r2SCAN gives the (100) surface plane of pyrochlore Bi2Sn2O7 in Fd-3m a surface formation energy of 1.17 J m-2. In the lab, BaTi2O5 (C2) shows a band gap of 3.4 eV (single crystal, optical absorption edge). r2SCAN predicts that BaTi2O5 in C2 has a computed electronic band gap of 2.57 eV. r2SCAN gives the (111) surface of Pu2BeSi3 in Fmmm a r2SCAN-calculated energy of nondissociative adsorption of H2 of -0.18 eV. r2SCAN predicts that the (10-1) surface plane of NaCdGe in P21/c has a surface formation energy of 0.47 J m-2. HSE06 predicts that Zn3Ni36FeO40 in P-1 has a density of 6.80 g cm⁻³ and an energy above the lowest-energy combination of other phases of 15 meV per atom. r2SCAN+rVV10 gives Ni2PdSb6 in P-31m a γ (most stable face and termination) of 0.66 J m-2 and a work function ϕ of the energetically favoured termination of the easiest-to-form crystal face of 4.27 eV. RPA, on RPBE's structures gives the (11-21) surface plane of ErIr3B2 in P6/mmm a ΔE_ads of CO at the RPA level of -1.98 eV. r2SCAN gives Pd4Au3Zn in I4/mmm a bulk modulus K of 154 GPa.